fcc argon / HSE06+D3 / computed bandgap energy: 10.2 eV [experiment: band gap = 14.17 eV (solid, exciton absorption spectrum)]
tetragonal InNi8 (I4/mmm, #139), ferromagnetic (001) planes stacked antiferromagnetically / r²SCAN (remark: doubtful: differences from other cells or methods may come from unequal k-meshes, smearings or other settings) / unit-cell parameter a: 7.571 Å / unit-cell parameter c: 3.577 Å
cubic HgBaNaSb (F-43m, #216) / r²SCAN / formation energy from the elements: -0.8 eV atom⁻¹
Ga4Al3P2As5 (Imm2), at 1 GPa / r²SCAN / computed bandgap energy: 1.7 eV
rhombohedral CrTi3Te6 (R-3, #148) / GGA-PBEsol / lowest optical-branch frequency at the BZ center (negative for an imaginary mode): 85.84 1/cm
orthorhombic Ni4Zr3Ge2Si2 (Immm, #71), biaxially strained by +1% in the (010) plane / GGA-PBEsol / volume per atom: 14 Å³ per atom
cubic NiScLiSi (F-43m, #216) / LDA / single-crystal elastic constant C44: 102.9 GPa / Poisson's ratio from the Hill-averaged bulk and shear moduli: 0.223 / longitudinal sound speed in the polycrystalline material: 7.321 km/s / aggregate shear-wave velocity VS: 4.369 km/s / Debye temperature (elastic): 620.5 K
cubic SbGaO3 (Pm-3m, #221) / GGA-PBEsol / Poisson's ratio from the Hill-averaged bulk and shear moduli: 0.289 / longitudinal sound speed in the polycrystalline material: 6.664 km/s / aggregate shear-wave velocity VS: 3.629 km/s / Debye temperature (elastic): 539.2 K
Al2F3 (C2/m), on the lattice of In2F3 / HSE / computed bandgap energy: 0.7 eV
delta-molybdenum mononitride (P63mc, #186) / r²SCAN / N(E) within ~0.4 eV of EF: 0.363 states/eV per atom
trigonal Co8CuW2Ti (P3m1, #156) / r²SCAN / formation energy from the elements: 0.0 eV atom⁻¹
rhombohedral ordered LuTe0.5S0.5 (R-3m, #166) / HSEsol+SOC / N(E) within ~0.2 eV of EF: 0.232 states/eV per atom / mean Fermi velocity ⟨vF⟩: 4.250 10⁵ m/s
Pb2SnZr3O9 (P4/mmm) / GGA-PBEsol / formation energy from the elements: -2.5 eV atom⁻¹
CsKBi3 (Fmmm) / PET-MAD-S 1.6 (machine-learned potential) (remark: doubtful: it relaxed to a cell whose proportions differ from the given one's by over 8%) / formation energy from the elements: -0.4 eV atom⁻¹
orthorhombic CdNi3 (Pmm2, #25) / GGA-PBEsol / formation energy from the elements: 0.2 eV atom⁻¹
triclinic Au2BeSiTeSe3 (P1, #1), using the BeAg2SiTeSe3 cell parameters / HSE / computed minimum direct band gap: 1.719 eV
tetragonal PbAgOBr (P4/nmm, #129), at a pressure of 3 GPa / r2SCAN+rVV10 / unit-cell parameter a: 3.880 Å / unit-cell parameter c: 12.38 Å / density: 7.322 g/cm³ / mean distance to the closest neighbouring atom: 2.516 Å / shortest O nearest-neighbour distance: 2.289 Å / maximum first-shell O–neighbour separation r_max: 2.289 Å
AlPd6Te (P4/mmm) / HSE / formation energy from the elements: -0.6 eV atom⁻¹
tetragonal Fe4MnV5 (P4/mmm, #123) / GGA-PBEsol (remark: without LO-TO splitting) / highest-frequency Γ mode without LO–TO splitting: 321 1/cm
hexagonal InB2N3 (P63/m, #176) / HSE / computed bandgap energy: 3.1 eV
rhombohedral Zn2GeO4 (zinc germanate) (R-3, #148) / rigid-ion Morse (force field) (remark: without LO-TO splitting) / highest-frequency Γ mode without LO–TO splitting: 882 1/cm [experiment: highest zone-centre phonon = 802 cm⁻¹ (micro-Raman)]
NiGeO3 (R-3), R-3 order with 25% unlike pairs / PBEsol+DMFT / long-time d-shell moment in the paramagnet (maximum over sites): 1.885 μB / maximum equal-time d-shell moment: 1.917 μB
RuMoN2 (R-3m), on the lattice of TiMoN2 / MS2 / N(E) within ~0.2 eV of EF: 0.969 states/eV per atom / mean Fermi velocity ⟨vF⟩: 2.815 10⁵ m/s
1T-palladium diselenide, under uniaxial strain of -1% in the [1-100] direction / r²SCAN / computed bandgap energy: 0.0 eV [experiment: unstrained PdSe2 (layered pentagonal, Pbca): band gap = 0.49 eV (300 K, photoconductor spectral response)]